Computed values

PBEsol run on Ti2V3C4 (C2/m), (001) surface, 19.0 Å film finished: work function = 3.11 eV
MACE-MPA-0 (machine-learned potential) run on MgNiP (P63/mmc), substitutional arsenic impurity at the phosphorus site, substituted fraction x = 1/8 finished: substitution energy = 0.51 eV
r²SCAN+D3(BJ) run on α-quartz GeO2 (P3121), (10-11) facet, slab thickness = 3.4 Å finished: electron affinity = 5.79 eV
r2SCAN run on CrP2 (C2/m), (100) facet, slab thickness = 14.1 Å finished: density of states within about 0.2 eV of the Fermi level = 0.340 states/eV per atom
HSE06 run on KCuSe (P63/mmc), substitutional phosphorus impurity at the selenium site, substituted fraction x = 1/8 finished: computed gap between filled and empty levels = 0.000 eV
PBEsol run on Ti2FeCoSb2 (I-42d), (110) facet, slab thickness = 8.3 Å finished: density of states within about 0.2 eV of the Fermi level = 0.732 states/eV per atom, spin polarisation near the Fermi level = -24.75 %, largest spin moment on one atom = 1.562 μB
HSE06 run on Cu2In2S3Te (C2) finished: computed widest gap near the Fermi level = 1.177 eV, computed gap between filled and empty levels = 1.177 eV
r2SCAN run on MgGeP2 (I-42d), Mn substituting for Ge, 1 in 8 finished: net spin moment of the cell = 3 μB, largest spin moment on one atom = 3.248 μB
r2SCAN run on Co2Ga3 (P-3m1), neutral gallium antisite on the cobalt site, supercell of 30 atoms finished: density of states within about 0.4 eV of the Fermi level = 0.656 states/eV per atom
HSE06 run on BaAgSn (P4/nmm), (100) facet, slab thickness = 7.3 Å finished: work function = 2.86 eV
MACE-MPA-0 (machine-learned potential) run on YLu3Sc4In2N10 (C2) finished: transverse speed of sound in a polycrystal = 4.164 km/s, elastic Debye temperature = 588.9 K
HSE06 run on TiFe2Si (Fm-3m), (110) surface, 8.0 Å film finished: computed band gap = 0.00 eV [measured: TiFe2Si (full Heusler L2_1, Fm-3m): band gap 0.4 eV (film, 300 K, optical absorption)]